According to rev-vdW-DF2, ZnN6 (P21/c) (remark: doubtful) has a hole effective mass m<sub>h</sub>* harmonically averaged over directions of 3.957 m0. At the vdW-DF-C09 level, Sc<sub>5</sub>RhAu<sub>4</sub> (No. 123) (at the lattice parameters of Sc<sub>5</sub>RhPd<sub>4</sub>) shows a D(E) averaged from about 0.2 eV below to about 0.2 eV above E<sub>F</sub> of 0.718 states/eV per atom. At the WC level, RbErS2 (R-3m) (at 6 GPa) (remark: doubtful: so small a gap may close between the k-points) shows a calculated energy gap of 0.09 eV. At the SevenNet-0 (machine-learned potential) level, Pb<sub>7</sub>S<sub>3</sub>SeTe<sub>3</sub> (No. 160) (under biaxial strain of -1.5% in the (10-10) plane) shows an E<sub>strain</sub> of 2.496 meV atom⁻¹ and a mean in-plane stress (negative in compression) of -0.866 GPa. When NiLa2MnO6 (P21/c) is measured, the saturation moment per atom is 0.439 μB (polycrystal, 5 K, magnetization up to 5 T). At the DFT (r2SCAN) level, rhombohedral NiLa<sub>2</sub>MnO<sub>6</sub> shows a net magnetization of 0.50 Bohr magnetons per atom. According to DFT (PBEsol), U<sub>2</sub>Cu<sub>2</sub>In (No. 127) (remark: not the ground state) has a D(E) averaged from about 0.2 eV below to about 0.2 eV above E<sub>F</sub> of 2.133 states/eV per atom, a spin polarization ratio near the Fermi energy of 64.17 %, an elastic stiffness c11 of 76.02 GPa, an elastic stiffness c12 of 163.8 GPa, an elastic stiffness c13 of 76.18 GPa and an elastic stiffness c33 of 159.9 GPa. At the DFT (r2SCAN) level, ordered MgSe<sub>0.5</sub>S<sub>0.25</sub>Te<sub>0.25</sub> (No. 121) shows an average volume per atom of 26.9 Å³/atom. At the DFT (r2SCAN) level, Ba<sub>2</sub>CaNbSe<sub>6</sub> (No. 12) shows a formation energy from the elements of -1.60 eV/atom. According to PBEsol+SOC, ZrPo (No. 194) (remark: doubtful: it includes the strain energy of another functional's geometry) has a formation energy from the elements of -0.18 eV/atom. In experiments on C6H10Br2HgN2S4 (P-1) at ambient pressure, the volume is 14.02 Å³/atom (293 K, diffraction). At the rVV10 level, C<sub>6</sub>H<sub>10</sub>Br<sub>2</sub>HgN<sub>2</sub>S<sub>4</sub> (No. 2) (external pressure of 3 GPa) shows an average volume per atom of 12.1 Å³/atom. At the PET-OMat-S (machine-learned potential) level, Zn5Se4Te (Immm) shows a lowest zone-centre optic mode frequency (negative when imaginary) of -76.68 cm-1. According to r2SCAN+D4, bismuth trisulfide (Bi<sub>2</sub>S<sub>3</sub>) (No. 11) (at the lattice parameters of Bi<sub>2</sub>Se<sub>3</sub>) has a median of the optical transition energies of 3.637 eV. At the DFT (PBEsol) level, VGeO4 (Pmmm) shows an average volume per atom of 9.6 Å³/atom. At the vdW-DF3-opt1 level, ordered Sn<sub>0.375</sub>Si<sub>0.625</sub> (No. 25) (at the lattice parameters of Ge<sub>3</sub>Si<sub>5</sub>) shows a D(E) averaged from about 0.2 eV below to about 0.2 eV above E<sub>F</sub> of 0.091 states/eV per atom. At the DFT (PBEsol) level, RuPtP (No. 216) shows a D(E) averaged from about 0.2 eV below to about 0.2 eV above E<sub>F</sub> of 0.347 states/eV per atom, a Fermi velocity averaged over the Fermi surface of 8.332 10⁵ m/s, an isotropic shear modulus μ (Hill approximation) of 100.8 GPa, an E<sub>VRH</sub> of 267.6 GPa, an elastic stiffness c11 of 525.2 GPa and an elastic stiffness c12 of 126.5 GPa. According to r2SCAN+SOC, MnC18N5H16O4 (P-1) (+1.5% [001] uniaxial strain) has a maximum atom-resolved spin moment of 3.643 μB and a maximum absolute m<sub>orb</sub> over all atomic sites of 0.016 μB.